Within DFT-PBEsol, InBi (indium monobismuthide) (#129) (+4.5% (100) biaxial strain) (remark: doubtful) is found to have a mean density of states in a window of roughly ±0.2 eV centred on EF of 0.314 states/eV per atom, a Fermi velocity averaged over the Fermi surface of 6.257 10⁵ m/s and an E(ε) − E(0) of 17.86 meV per atom.
LuAl2Ga6 (P6/mmm) was studied in rSCAN (remark: doubtful: the k-mesh, or the interpolation on it, may be too coarse), where its mean density of states in a window of roughly ±0.2 eV centred on EF equals 0.336 states/eV per atom.
CaC2-type yttrium dicarbide (+1% strain applied along the [110] axis) was studied in DFT (r2SCAN), where its mean density of states in a window of roughly ±0.2 eV centred on EF equals 0.243 states/eV per atom, its Fermi velocity averaged over the Fermi surface equals 9.592 10⁵ m/s, its E(ε) − E(0) equals 0.828 meV per atom and its uniaxial stress σ (positive in tension) equals 1.945 GPa.
HfPtNi2Al4 (#160) (in the TiPtNi2Al4 lattice) was studied in hybrid DFT (HSE06), where its mean density of states in a window of roughly ±0.2 eV centred on EF equals 0.371 states/eV per atom.
IrAl8 (#139) (-0.75% (110) biaxial strain) was studied in TASK, where its mean density of states in a window of roughly ±0.2 eV centred on EF equals 0.380 states/eV per atom.
Within PBEsol+SOC, RuPtAg2Al4 (#99) is found to have a mean density of states in a window of roughly ±0.2 eV centred on EF of 0.218 states/eV per atom.
Within AM05, ordered K2Au2Sn0.5Ge0.5 (#5) (in the K4Au4SnPb lattice) is found to have a mean density of states in a window of roughly ±0.2 eV centred on EF of 0.270 states/eV per atom.
Within DFT (r2SCAN), Au2CuTiTe4 (I-42m) is found to have a mean density of states in a window of roughly ±0.2 eV centred on EF of 0.696 states/eV per atom, a G_VRH of 4.97 GPa, an E_VRH of 14.50 GPa, a stiffness matrix element C11 of 62.60 GPa, a stiffness matrix element C12 of 60.15 GPa and a stiffness matrix element C13 of 53.54 GPa.
Within DFT-PBEsol, Sn6GeSi3 (R3m) (-1.5% biaxial strain in the (0001) plane) (remark: doubtful: the k-mesh, or the interpolation on it, may be too coarse) is found to have a mean density of states in a window of roughly ±0.2 eV centred on EF of 0.156 states/eV per atom.
Within SOGGA, NbPt2 (Immm) is found to have a mean density of states in a window of roughly ±0.2 eV centred on EF of 0.515 states/eV per atom and a Fermi velocity averaged over the Fermi surface of 6.383 10⁵ m/s.
Zr2Ag2Mg3Sn (Fmmm) (on the lattice of Zr2Ag2In3Sn) was studied in vdW-DF-cx, where its mean density of states in a window of roughly ±0.2 eV centred on EF equals 0.664 states/eV per atom.
Within vdW-DF3-opt1, PbLi4P2 (#65) is found to have a mean density of states in a window of roughly ±0.2 eV centred on EF of 0.371 states/eV per atom.
Within DFT-PBEsol, DyCu2Sn2 (#139) (remark: doubtful) is found to have a mean density of states in a window of roughly ±0.2 eV centred on EF of 1.705 states/eV per atom.
Within DFT (LDA), Au5In2Sn2 (#164) (external pressure of 2 GPa) (remark: doubtful: it relaxed to a cell whose proportions differ from the given one's by over 8%) is found to have a mean density of states in a window of roughly ±0.2 eV centred on EF of 0.308 states/eV per atom.
In the lab, UAsTe (I4/mmm) shows an ordered moment of 1.59 μB (for U, 4.2 K, neutron powder diffraction). UAsTe (#139) was studied in DFT (LDA), where its mean density of states in a window of roughly ±0.2 eV centred on EF equals 2.338 states/eV per atom, its degree of spin polarisation around EF equals 78.59 % and its maximum spin magnetic moment on a single atom equals 1.652 Bohr magnetons.
FeNi4Zn2Sn (#123) was studied in DFT-PBEsol (remark: not the ground state), where its mean density of states in a window of roughly ±0.2 eV centred on EF equals 0.737 states/eV per atom, its degree of spin polarisation around EF equals -39.03 %, its maximum spin magnetic moment on a single atom equals 2.782 Bohr magnetons, its magneto-crystalline anisotropy energy per atom (positive values indicate an easy axis) equals 0.051 meV per atom, its magneto-crystalline anisotropy energy (MAE) per volume (positive values favour an easy axis) equals 0.670 MJ/m³ and its local orbital moment on the most magnetic species equals 0.080 Bohr magnetons.
Within BEEF-vdW, Hf4FeCuP2 (#6) is found to have a mean density of states in a window of roughly ±0.2 eV centred on EF of 0.631 states/eV per atom.
NiAs-type BeTe (P63/mmc) (at 20 GPa) was studied in DFT (LDA), where its mean density of states in a window of roughly ±0.2 eV centred on EF equals 0.156 states/eV per atom and its Fermi velocity averaged over the Fermi surface equals 6.506 10⁵ m/s.
Within r2SCAN+rVV10, AuAg4 (#71) is found to have a mean density of states in a window of roughly ±0.2 eV centred on EF of 0.240 states/eV per atom.
HfTi2Ga4 (Immm) (at 16 GPa) was studied in OFR2, where its mean density of states in a window of roughly ±0.2 eV centred on EF equals 0.406 states/eV per atom.
Nb4Au3 (#191) was studied in r2SCAN+rVV10, where its mean density of states in a window of roughly ±0.2 eV centred on EF equals 0.895 states/eV per atom.
Within OFR2, LiHf2Cl6 (#162) (external pressure of 2 GPa) is found to have a mean density of states in a window of roughly ±0.2 eV centred on EF of 0.756 states/eV per atom.
LiIn7 (#225) was studied in DFT-PBEsol (remark: doubtful), where its mean density of states in a window of roughly ±0.2 eV centred on EF equals 0.417 states/eV per atom.
Within LAK, Co2ZrSi2 (#139) is found to have a mean density of states in a window of roughly ±0.2 eV centred on EF of 0.394 states/eV per atom.